Formula	Space group	System	Theory	Remark	Result	lab value
rutile SnO₂	P4₂/mnm, #136	-0.75% uniaxial strain along [100]	rigid-ion Morse (force field)	-	volume 12 Å^3/atom	unstrained SnO2 (P42/mnm): volume = 11.92 Å³/atom (diffraction)
Pd₂Te₂SeS	P3m1, #156	P3m1 order with 12% unlike pairs	PBE+D3(BJ)	-	ΔHf -0.3 eV per atom	-
CdBr₂	-	2D form	HSE06@PBE	-	electron affinity χ 3.6 eV	-
BBr3	P63/m	-	BLYP	doubtful: it relaxed to a cell whose proportions differ from the given one's by over 8%	average DOS within approximately ±0.2 eV of the Fermi level 0.508 states/eV per atom	-
SnSi₃	P4̄m2, #115	-	GFN1-xTB (tight binding)	without LO-TO splitting	highest-frequency Γ mode without LO–TO splitting 455 1/cm	-
GaTaC2	P63mc	-	PBE	-	volume 14 Å^3/atom	-
HfTi₂Si₂	I4/mmm, #139	-2.4% biaxial strain in the (110) plane	PBE	-	volume 16 Å^3/atom	-
NaCsTe	P4/nmm, #129	-	r2SCANh	-	calculated bandgap 2.2 eV	-
MnBr2	C2/m	+3% shear strain between [010] and [001]	LDA (VWN)	-	net spin moment 0.0 μB/atom	-
Hg₂BrI	I4mm, #107	+3% biaxial strain in the (110) plane	PBEsol	-	effective mass of electrons 0.30 m₀	-
Al₃AsSb₂	P4̄m2, #115	+1.5% uniaxial strain along [001]	PBE	-	volume 28 Å^3/atom	-
W2MoSi6	C222	-2.4% biaxial strain in the (100) plane	PBEsol	-	a 4.631 Å; b-axis length 7.740 Å; c 6.432 Å; D_calc 9.106 g/cm^3; average distance from each atom to its closest neighbor 2.506 Å; shortest Si–neighbor distance in the first coordination shell 2.500 Å	-
Sc₂Ni₂N₃Cl₃	P6̄m2, #187	-	SevenNet-l3i5 (machine-learned potential)	-	lowest q = 0 optical phonon frequency ν_opt (minus sign if imaginary) -197.8 1/cm	-
hexagonal close-packed Tl	-	+1% biaxial strain in the (0001) plane	r2SCAN	doubtful: the k-mesh, or the interpolation on it, may be too coarse	lowest q = 0 optical phonon frequency ν_opt (minus sign if imaginary) 31.49 1/cm	-
Hf₃Co₃GeSi₂	P6̄2m, #189	-	SevenNet-0 (machine-learned potential)	-	volume 15 Å^3/atom	-
GeSi₅C₅Sn	P3m1, #156	-0.5% biaxial strain in the (0001) plane	PET-OMat-S (machine-learned potential)	-	strain energy 0.590 meV per atom; mean in-plane stress σ∥ (positive = tensile) -1.423 GPa	-
InNbO₄	P4̄m2, #115	at 4 GPa	r2SCAN	-	directional harmonic mean hole mass ⟨1/mh*⟩⁻¹ 1.504 m₀	-
Cd₂SSe	P3m1, #156	-	HSE06	-	calculated bandgap 1.7 eV	-
HfZrBr₈	P2, #3	-	PET-MAD-S 1.6+D3(BJ) (machine-learned potential)	-	bulk elastic modulus 13 GPa	-
Bi₃TiAl₂O₉	P4/mmm, #123	-	PBE	doubtful: it includes the strain energy of another functional's geometry	ΔHf -2.0 eV per atom	-
CsO₃Cl	P2₁/m, #11	-	TPSS	-	calculated bandgap 5.8 eV	-
WMo₃S₈	Cm, #8	-2% uniaxial strain along [010]	PBE+D3(BJ)	-	volume 17 Å^3/atom	-
ZnCdSc₄Se₈	C2, #5	-	PBE	doubtful: it includes the strain energy of another functional's geometry	ΔHf -1.2 eV per atom	-
Bi₂FeAlO₆	P4/mmm, #123	at 6 GPa	PBE+U	doubtful	net spin moment 0.5 μB/atom	-